KO4Cl (F-43m), at 3 GPa
functional: DFT (PBEsol)
calculated direct band gap: 5.519 eV
experiment: KO4Cl (Pnma) at ambient pressure: band gap = 6.0 eV (approximate value)

MgCu2SnS4 (I-4)
functional: DFT (PBE)
calculated direct band gap: 0.281 eV
experiment: MgCu2SnS4 (I-4): band gap = 1.55 eV (film, optical absorption)

monoclinic BaSn3O4 (#8), fixed PbSn3O4 cell
functional: HSE06@PBE
calculated direct band gap: 1.560 eV

6H-zinc monosulfide (#186)
functional: HSE06@PBE
calculated direct band gap: 3.573 eV
experiment: band gap = 3.84 eV (6H)

trigonal zinc silicon nitride (#156), under 4.5 GPa pressure
functional: GW (G₀W₀@PBE)
calculated direct band gap: 1.917 eV

rock-salt NaF (Fm-3m), +1% uniaxial strain along [110]
functional: vdW-DF-cx
calculated direct band gap: 6.205 eV
experiment: unstrained NaF (Fm-3m): band gap = 11.5 eV

rhombohedral SnPb4S4Se (#160)
functional: DFT (LDA)
remark: doubtful: the gap is so narrow that the bands may be crossed or inverted
calculated direct band gap: 0.086 eV

zircon-type LuPO4 (I41/amd)
functional: LAK
calculated direct band gap: 6.897 eV
experiment: optical gap = 8.6 eV (host exciton creation energy)

hexagonal Mg2In2O5 (#194)
functional: rSCAN
calculated direct band gap: 2.074 eV

GeSi2N4 (P21/m), +1.6% biaxial strain in the (001) plane
functional: HSE06@PBE
calculated direct band gap: 4.883 eV

trigonal lanthanum(III) fluoride (#164), under 12 GPa pressure
functional: HSE06@PBE
remark: doubtful: the result may have an error that comes from the set-up or the analysis
calculated direct band gap: 10.64 eV
experiment: LaF3 (P-3c1) at ambient pressure: band gap = 11.2 eV (at an unstated temperature)

trigonal ScLuO3 (#156)
functional: B3LYP
calculated direct band gap: 6.242 eV

orthorhombic Zn3SSe2 (#36), -3% (100) biaxial strain
functional: DFT (PBEsol)
calculated direct band gap: 1.641 eV

rhombohedral LiAgTaNbO6 (#146), fixed NaLiTaNbO6 cell
functional: DFT (PBE)
calculated direct band gap: 2.102 eV

α-PbO2-type SnO2 (Pbcn)
functional: hybrid DFT (HSE06)
calculated direct band gap: 3.029 eV
experiment: SnO2 (Pbcn): band gap = 3.74 eV (film, optical transmission)

monoclinic Ge4SSe3 (#6)
functional: GW (G₀W₀@PBEsol)
calculated direct band gap: 1.297 eV